First-principles data

Formula & Space group & Case & Functional & Remark & Result & observed \\
\hline
K2PbSnCl6 (potassium lead tin chloride) & P4/mmm & - & PET-MAD-S 1.6 (machine-learned potential) & without LO-TO splitting & highest zone-center phonon frequency 252 cm⁻¹ & - \\
CuSn4 & Ccce & -2% uniaxial strain along [010] & PBE+SOC & - & calculated band gap 0.00 eV & - \\
intermetallic Mn2AlBi3 & P-6m2 & pressure: 9 GPa & DFT-PBEsol & - & net magnetic moment 0.88 μB per atom & - \\
CuFeV4O12 (copper iron vanadium oxide) & P-1 & - & DFT (LDA) & - & lowest optical phonon at the zone centre (negative if imaginary) -60.17 cm⁻¹ & - \\
Mo3WS6Te2 & Imm2 & - & r²SCAN+D3(BJ) & - & mean electron effective mass 0.51 electron masses & - \\
AuAg3 & Pmmn & +1.2% uniaxial strain along [010] & DFT-PBEsol & - & density of states within about 0.2 eV of the Fermi level 0.239 states/eV per atom; uniaxial stress, positive in tension 1.647 GPa & - \\
Hg3SeTe2 & I-4m2 & - & DFT (r2SCAN) & - & lattice constant a 4.571 Å; lattice constant c 19.27 Å; density 7.720 g/cm³; mean distance to the nearest neighbour 2.775 Å & - \\
Be3NF3 & Pm-3m & - & DFT-PBE & - & volume 7.1 Å³ per atom & - \\
ZrO2 (zirconium oxide) & P42/nmc & - & DFT-PBE & doubtful: it includes the strain energy of another functional's geometry & energy relative to the Pca21 structure 14.63 meV/atom & - \\
AlSb & F-43m & -3% biaxial strain in the (001) plane & DFT (LDA) & without LO-TO splitting & highest zone-center phonon frequency 331 cm⁻¹ & unstrained AlSb (F-43m): highest zone-centre phonon = 319 cm⁻¹ (infrared reststrahlen reflectivity) \\
intermetallic MnFeCo3Ni3 & P4mm & - & DFT (r2SCAN) & - & net magnetic moment 1.66 μB per atom & - \\
B4N3P & Pmm2 & - & DFT (LDA) & - & mean electron effective mass 0.29 electron masses & - \\
hexagonal MoP & - & pressure: 10 GPa & DFT (LDA) & - & volume 13.5 Å³ per atom & MoP (P-6m2) at ambient pressure: volume = 14.35 Å³/atom (diffraction) \\
Mg2ZnCl6 (magnesium zinc chloride) & C2/m & - & optB88-vdW & - & volume 21.7 Å³ per atom & - \\
1T-SnSe2 & P-3m1 & +1% biaxial strain in the (0001) plane & vdW-DF & - & energy relative to the unstrained cell 1.711 meV/atom; mean in-plane stress, positive in tension 0.893 GPa & - \\
monoclinic TaBiBa2O6 & - & (001) in-plane biaxial strain of -1% & DFT-PBEsol & - & longest distance from Bi to its first shell of neighbours 2.335 Å; strain normal to the (001) plane 1.007 % & - \\
Ca2MgZn3O6 (calcium magnesium zinc oxide) & R3 & (0001) in-plane biaxial strain of -1% & DFT-PBE & - & hole mass (harmonic mean over directions) 2.227 m_e; energy relative to the unstrained cell 1.278 meV/atom; mean in-plane stress, positive in tension -1.396 GPa & - \\
wurtzite CuCl & - & - & MACE-MPA-0+D3(BJ) (machine-learned potential) & - & lowest optical phonon at the zone centre (negative if imaginary) 28.97 cm⁻¹ & - \\
antiferrodistortive TiSrO3 & - & - & mBJ & doubtful & hole mass (harmonic mean over directions) 1.578 m_e & - \\
Ru2CuP2I2 & F-43m & - & MACE-MPA-0 (machine-learned potential) & - & bulk modulus 56 GPa & - \\
NiAs-type SnAu & - & shear strain of +3% between the [0001] and [11-20] directions & DFT-PBE & - & density of states within about 0.2 eV of the Fermi level 0.337 states/eV per atom; mean Fermi velocity 11.40 10⁵ m/s; energy relative to the unstrained cell 1.462 meV/atom; shear stress 0.702 GPa & - \\
Na2CoSnO4 (sodium cobalt tin oxide) & C2/m & (001) in-plane biaxial strain of -2% & DFT-PBE & - & volume 11.5 Å³ per atom & - \\
VWS2Se2 & P3m1 & - & DFT (LDA) & doubtful: it includes the strain energy of another functional's geometry & formation energy -0.84 eV per atom & - \\
Ge2BiSb3Se8 & Pm & - & DFT (LDA) & doubtful: it includes the strain energy of another functional's geometry & formation energy -0.07 eV per atom & - \\